Ti$_{4}$IrCu, slab cut parallel to the (110) plane, approximately 8 Å thick, with Au on the outermost Cu sites
functional: r2SCAN
net moment: 0.27 μB per atom

Ca$_{2}$MnBiO$_{6}$ in C2/m, (010)-oriented surface, film 11.1 angstroms in thickness
functional: HSE06
remark: not the ground state
net moment: 0.30 μB per atom

Ti$_{6}$Co$_{7}$ in R$\bar{3}$m, (10$\bar{1}$1)-oriented surface, film 8.1 angstroms in thickness
functional: PBEsol
net moment: 0.00 μB per atom

Zr$_{3}$Fe in P4/mmm, (110)-oriented surface, film 4.5 angstroms in thickness
functional: r2SCAN
remark: doubtful
net moment: 0.05 μB per atom

CrCo$_{5}$ in C2/m, (100)-oriented surface, film 14.7 angstroms in thickness
functional: PBEsol
remark: doubtful
net moment: 0.78 μB per atom

Ca$_{2}$MnN$_{3}$ in P$\bar{1}$, (001)-oriented surface, film 5.8 angstroms in thickness
functional: PBEsol
net moment: 0.17 μB per atom

VH$_{4}$O$_{2}$Cl$_{2}$ in C2/m
functional: r2SCAN
remark: not the ground state
net moment: 0.33 μB per atom

Cs$_{2}$CrF$_{6}$, slab cut parallel to the (110) plane, approximately 13 Å thick, with Br on the outermost F sites
functional: PBEsol
net moment: 0.24 μB per atom

MnAu$_{2}$Zn in Fm$\bar{3}$m, (110)-oriented surface, film 6.6 angstroms in thickness
functional: WC
net moment: 1.08 μB per atom

Ba$_{2}$CoB$_{2}$O$_{6}$ in C2/m, (100)-oriented surface, film 8.3 angstroms in thickness
functional: r2SCAN
remark: not the ground state
net moment: 0.27 μB per atom

BaMo2F8 in Immm, (010) surface, 12.5 Å film
functional: r2SCAN+D3(BJ)
remark: not the ground state
net moment: 0.55 μB per atom

SrCrF$_{6}$ in R$\bar{3}$m, (11$\bar{2}$0)-oriented surface, film 3.6 angstroms in thickness
functional: MS0
net moment: 0.25 μB per atom

Ti$_{2}$Pd$_{2}$Sn in R$\bar{3}$m
functional: PBEsol
net moment: 0.29 μB per atom

Mn$_{2}$Co$_{2}$SiGe in P$\bar{6}$m2, (11$\bar{2}$0)-oriented surface, film 7.9 angstroms in thickness
functional: PBEsol
net moment: 1.03 μB per atom

CoNiCu2 in R-3m
functional: r2SCAN
net moment: 0.51 μB per atom

EuAuAs in P6$_{3}$/mmc
functional: r2SCAN
net moment: 2.33 μB per atom
measured: saturation moment per atom = 2.533 μB (in a saturating field, along c, 1.7 K, magnetisation isotherm)